Computed values

compound & space group & case & method & work function Φ [eV] & measured \\
\hline
Sc2TaN3 & Pnma & (010) surface & r2SCAN+rVV10 & 2.17 & - \\
(111) Ir2Ce surface & Fd-3m & - & DFT-r2SCAN & 3.08 & - \\
(11-1) Ac5Te7 surface & C2/m & - & r2SCAN+rVV10 & 3.25 & - \\
(010) AlIrSc surface & Pnma & - & DFT-r2SCAN & 4.03 & - \\
CaPt3 & Pm-3m & (111) surface & DFT-r2SCAN & 3.80 & - \\
(210) fcc sodium surface & - & - & DFT-r2SCAN & 2.64 & Na (Im-3m): work function 2.75 eV \\
Nd2Rh4In3 & Cmce & (111) surface & DFT-r2SCAN & 3.43 & - \\
(100) B2 RuTi surface & Pm-3m & - & DFT-r2SCAN & 3.17 & - \\
(010) Cd3RhK surface & Imma & - & DFT-r2SCAN & 2.89 & - \\
(113) Al8NiSc2 surface & P4/mmm & no spin & DFT-r2SCAN & 4.44 & - \\
Tb2Zn2Ga3 & Cmcm & (111) surface & DFT-r2SCAN & 3.78 & - \\
(10-11) hexagonal RuZrAs surface & - & - & DFT-r2SCAN & 3.89 & - \\
(20-1) Ga5Rh2 surface & C2/c & - & DFT-r2SCAN & 4.45 & - \\
(210) FeVAs2 surface & P21/m & - & DFT-r2SCAN & 4.66 & - \\
Mo3Ni & Pm-3n & (110) surface, no spin & DFT-r2SCAN & 4.34 & - \\
Ca4Hg3Sb & I4/mmm & (114) surface & DFT-r2SCAN & 3.13 & - \\
(01-12) Ga5Co6Fe surface & P-3m1 & - & DFT-r2SCAN & 4.69 & - \\
(01-18) Ti2CuS4 surface & R-3m & - & DFT-r2SCAN & 4.80 & - \\
Ti5CuSb3 & P63/mcm & (0001) surface & r2SCAN+rVV10 & 3.52 & - \\
Hf5N2 & C2/c & (510) surface & DFT (LDA) & 4.17 & - \\
(0001) Cu6Ge surface & R-3m & - & DFT-r2SCAN & 4.77 & - \\
(011) Co6Ge2Si surface & Amm2 & - & DFT-r2SCAN & 4.62 & - \\
(001) Sn4Cu3 surface & C2/m & - & DFT-r2SCAN & 4.36 & - \\
(012) NiTa2Ge surface & P21/m & no spin & DFT-r2SCAN & 4.47 & - \\